Calculated properties

When ordered Sn0.5Ge0.5S [Pmn21] is calculated with G0W0@r²SCAN, the calculated E_g,dir − E_g (G0W0, no excitonic effects) is 0.40 eV. We ran BEEF-vdW on Ba2Bi6O8Se3 [P-4m2] and found that its density ρ is 7.24 g/cm3. When KTiAs [P4/nmm] is calculated with r²SCAN+rVV10, the average volume per atom is 25 Å^3/atom. When Zn2GaPN4 [Pmn21] is calculated with a calculation of effective masses (r²SCAN on HSE06's structure, without spin-orbit coupling), the conduction-band density of states effective mass is 0.30 m_e, the hole density-of-states effective mass is 1.76 m_e, the mean hole effective mass m_h* is 1.22 m_e, the minimum interband spacing to the next-higher band over near-edge electron states is 1.75 eV, the minimum directional electron effective mass is 0.28 m_e and the heaviest principal electron mass is 0.32 m_e. We ran DFT-HSE06 on Cu3Mg2SbO6 [R-3c] and found that its ΔE_f is -1.6 eV/atom. We ran DFT-r2SCAN on the (110) surface of LaAl3Sn2O8 [Pn-3m] (remark: may be polar) and found that its surface energy σ is 1.0 J/m2. We ran r²SCAN+U on the (100) surface of CrHfSbO6 [P42nm] and found that its surface energy σ is 1.6 J/m2. When Cu3In [Pm-3m] is calculated with r²SCAN+rVV10, the density ρ is 9.31 g/cm3, the energy above the convex hull of competing phases is 50 meV/atom, the energy of cohesion is 3.75 eV/atom and the DOS at E_F is 0.27 per eV per atom. We ran r²SCAN, from the optical spectrum on ErSiS [P3m1] and found that its intraband plasma energy ħω_p is 2.66 eV. When wurtzite-stannite Cu2CdGeS4 [Pmn21] is calculated with DFT-HSE06, the calculated E_g^dir is 1.68 eV and the calculated band gap with SOC is 1.67 eV. As measured, Cu2CdGeS4 (Pmn21) has a band gap of 2.05 eV (orthorhombic) and a band gap of 2.05 eV (orthorhombic wurtzite-like, quoted from earlier experiment). We ran DFT-HSE06 on GeSiB39As39 [Pmm2] and found that its calculated energy band gap is 1.1 eV. When SnSe2 [P42/nmc] is calculated with r²SCAN+rVV10, the magnetic moment is 0.0 μB/atom. When MoPo2 [P63/mmc] (temperature: 600, bands: hse06, carriers: electrons, doping: 19) is calculated with AMSET without the carriers' screening of phonons (r²SCAN's bands fitted to HSE06's, with spin-orbit coupling), the n-type Seebeck coefficient S (10¹⁹ cm⁻³, 600 K, AMSET) is -493 μV/K, the maximum n-type power factor at 600 K (AMSET) is 98.8 μW/(cm K²), the (S²σ)_max along the best-performing axis (n-type, T = 600 K, AMSET) is 110.3 μW/(cm K²), the AMSET n-type PF_best/PF_worst at 600 K and the optimal doping for the best axis is 1.5 and the ZT at optimal n-type doping (T = 600 K, assumed κ_L) is 2.89. When Ti7N6 [R-3] is calculated with DFT-r2SCAN, the magnetic moment is 0.0 μB/atom. We ran DFT-r2SCAN on the (0001) surface of ZnWN2 [P63/mmc] and found that its surface energy σ is 1.5 J/m2. When V5ReSi2 [P-4m2] is calculated with DFT-r2SCAN, the ΔE_f is -0.6 eV/atom. When Cd2Ga4SiP4S4 [P-4] is calculated with DFT-r2SCAN, the magnetic moment is 0.0 μB/atom. When Tl2InGaTe4 [C2/c] is calculated with r²SCAN+rVV10, the shear modulus is 11 GPa and the modulus of elasticity in tension is 28 GPa. When the (230) surface of Ag2HgTiS4 [Pmn21] is calculated with r²SCAN+rVV10, the surface energy σ is 0.4 J/m2. When GaAlO3 [Pna21] is calculated with DFT-r2SCAN, the shear modulus is 94 GPa and the modulus of elasticity in tension is 245 GPa. When B3 ZnO is calculated with DFT-r2SCAN, the average volume per atom is 12 Å^3/atom. As measured, ZnO (P63mc) has a volume of 11.90 Å³/atom (293 K, diffraction). We ran DFT-HSE06 on LiHgTiNbO6 [Pc] and found that its calculated energy band gap is 3.5 eV. When ZnGa2GeN4 [Cmc21] is calculated with DFT-r2SCAN, the average volume per atom is 11 Å^3/atom. We ran DFT-r2SCAN on Zr3GeO8 [I-42m] and found that its interband spacing to the next-higher band at the electron band edge is 0.15 eV, its smallest separation ΔE_min to the next band for near-edge hole states is 0.00 eV, its smallest principal effective mass of holes is 2.40 m_e, its hole effective mass in the heaviest direction is 2.77 m_e, its depth of the highest opposite-spin valence state below the valence band maximum is 0.00 eV and its splitting between the top two valence bands at the VBM is 0.00 eV.